First-principles data

uranium cadmium oxide UCd2O5 [C2/c] | TASK | hole effective mass mh* harmonically averaged over directions: 2.212 m0
strontium lead telluride SrPb5Te6 [C2/m] | PBEsol | cell volume per atom: 34.0 Å3/atom
KClF6 [R-3m], -0.8% equibiaxial strain in (11-20) | SCAN (remark: doubtful) | hole effective mass mh* harmonically averaged over directions: 4.822 m0
Nb3Fe2Cu [P4/mmm], on the lattice of Hf3Fe2Cu | LDA | magnetic moment: 0.28 μB per atom
SrSnZr2O6 [R3] | HSE06 | calculated minimum vertical band gap: 4.194 eV | hole effective mass mh* harmonically averaged over directions: 1.116 m0
Hf3CN2 [C2/m], C2/m order with 50% unlike pairs | r²SCAN | cell volume per atom: 11.8 Å3/atom
Ba2CuInO3S [P4/nmm] | r²SCAN (remark: doubtful: two programs disagree under PBEsol) | c-axis length: 16.33 Å
C40H24S2 [P-1], pressurized to 2 GPa | r²SCAN+D3(BJ) | cell volume per atom: 9.0 Å3/atom [observed: C40H24S2 (P-1) at ambient pressure: volume 10.57 Å³/atom (200 K, diffraction)]